Calculated properties

ordered In₀.₅Ga₀.₅As₀.₅Sb₀.₅ (Pmm2), under 6 GPa | GGA-PBE | V/N 27 Å3/atom
TiW (Cmmm), +3.6% uniaxial strain along [001] | GGA-PBE | V/N 16 Å3/atom
Ti3Fe5 (Im-3m), -1% biaxial strain in the (001) plane | GGA-PBEsol | V/N 12 Å3/atom
Ta2WMo3C6 (Cm), +1.5% uniaxial strain along [001] | GGA-PBE | V/N 11 Å3/atom
Pb₂Pd (I4/mcm), under 1 GPa | MACE-MPA-0 (machine-learned potential) | V/N 24 Å3/atom [experiment: Pb2Pd (I4/mcm) at ambient pressure: volume = 22.95 Å³/atom (diffraction)]
zinc-blende ZnO | GGA-PBE | V/N 12 Å3/atom [experiment: ZnO (P63mc): volume = 11.90 Å³/atom (298 K, diffraction)]
Ti3Mn3InP (Amm2) | PET-OMat-S (machine-learned potential) | V/N 14 Å3/atom
In₂GaAsSb₂ (P3m1) | r2SCAN meta-GGA | V/N 31 Å3/atom